First-principles data

compound, symmetry, case, functional, remark, result, experiment
Mg5S3Se2, "Cm, monoclinic", ε_biax = +1.2% in the (001) plane, GGA-PBEsol, -, V/N 24.1 Å^3/atom, -
LiBeP, P-6m2, -, PET-MAD-S 1.6 (machine-learned potential), -, K0 61 GPa, -
SrAl2Te2Se2, "Pnc2, orthorhombic", -, LC-ωPBE, doubtful: it includes the strain energy of another functional's geometry, mixing enthalpy with respect to P4/nbm SrAl2Te4 and P4/nbm SrAl2Se4 21.57 meV/atom, -
SrCa3O4, "Pm-3m, cubic", ε_biax = +3% in the (001) plane, r²SCAN+D3(BJ)-ATM, -, energy difference ΔE with respect to the unstrained lattice 18.26 meV/atom; mean in-plane normal stress in the tension-positive convention 6.192 GPa, -
CaBi2, "P21/m, monoclinic", using the CaSb2 cell parameters, r²SCAN, "doubtful: a control may not isolate what it is meant to, or may not be quite as described; without LO-TO splitting", highest-frequency Γ mode without LO–TO splitting 189 cm-1, -
TiIr, "Pnma, orthorhombic", -, PET-OMat-S (machine-learned potential), -, modulus of rigidity (Hill average) 59.09 GPa; Young's modulus (Voigt–Reuss–Hill average) 160.3 GPa; ν_VRH 0.357; longitudinal sound speed in the polycrystalline material 4.526 km/s; transverse acoustic velocity vT in polycrystalline form 2.137 km/s; elastic-constant Debye temperature TD 287.7 K, -
Hg4SSeTe2, "I-42m, tetragonal", "+2.4% [110] uniaxial strain, lateral dimensions fixed", PET-OMat-S+D3(BJ) (machine-learned potential), -, min. optical phonon freq. at Γ (imag. as negative) 14.63 cm-1, -
Zr4CoPd, "P4/mmm, tetragonal", -, TM, -, density of states N(E) averaged over approximately EF ± 0.2 eV 0.878 states/eV per atom; spin polarisation in the vicinity of the Fermi level 4.15 %; largest local magnetic moment (spin contribution) 1.207 Bohr magnetons, -
LuLaC2, R-3m, -, DFT-LDA, -, density of states N(E) averaged over approximately EF ± 0.2 eV 1.263 states/eV per atom, -
HgB2C8P8, "P-3m1, trigonal", -, r²SCAN+D3(BJ), -, ΔEf 1.11 eV per atom, -
Sr4In6O12Te, "I-43m, cubic", -, GGA-PBEsol, -, V/N 23.1 Å^3/atom, -
HfAuGa, F-43m, -, GGA-PBEsol, -, ΔEf -0.53 eV per atom, -
LiSe8, "C2, monoclinic", -, HSE, -, V/N 29.1 Å^3/atom, -
Th3P4, "R-3m, rhombohedral", -, optB86b-vdW, doubtful: it relaxed to a cell whose proportions differ from the given one's by over 8%, V/N 25.4 Å^3/atom, Th3P4 (I-43d): volume 22.85 Å³/atom (diffraction)
BaAs, "P-6m2, hexagonal", using the BaSb cell parameters, HSE, -, computed minimum direct energy gap 1.067 eV, -
Hf3Ga5, "Pmmm, orthorhombic", -, HSE12, -, min. optical phonon freq. at Γ (imag. as negative) 89.63 cm-1, -
NiPtBi2, "P-3m1, trigonal", -, r²SCAN, -, V/N 21.1 Å^3/atom, -
Sc2SeS, "P63/mmc, hexagonal", -, HSE, -, ΔEf -1.96 eV per atom, -
KGaSn, "P63/mmc, hexagonal", -, BEEF-vdW, -, transverse acoustic velocity vT in polycrystalline form 2.000 km/s; elastic-constant Debye temperature TD 200.5 K, -
MgZnIn, "F-43m, cubic", using the MgAuIn cell parameters, HSE, -, min. optical phonon freq. at Γ (imag. as negative) 133.8 cm-1, -
ScRhNi2, "P4/mmm, tetragonal", using the ScRhPt2 cell parameters, r²SCAN+rVV10, -, magnetization M 0.31 μ_B/atom, -
AlGaN2, "Cmmm, orthorhombic", -, GGA-PBEsol, -, maximum phonon frequency at Γ (simulation cell) 764.5 cm-1; mixing enthalpy with respect to P42/mnm GaN and P42/mnm AlN 7.377 meV/atom, -
RbNaZnO2, "I4mm, tetragonal", -, r²SCAN+D3(BJ), -, ΔEf -1.34 eV per atom, -
Zr2FeZn, "P4/mmm, tetragonal", -, GGA-PBEsol, -, magnetization M 0.11 μ_B/atom, -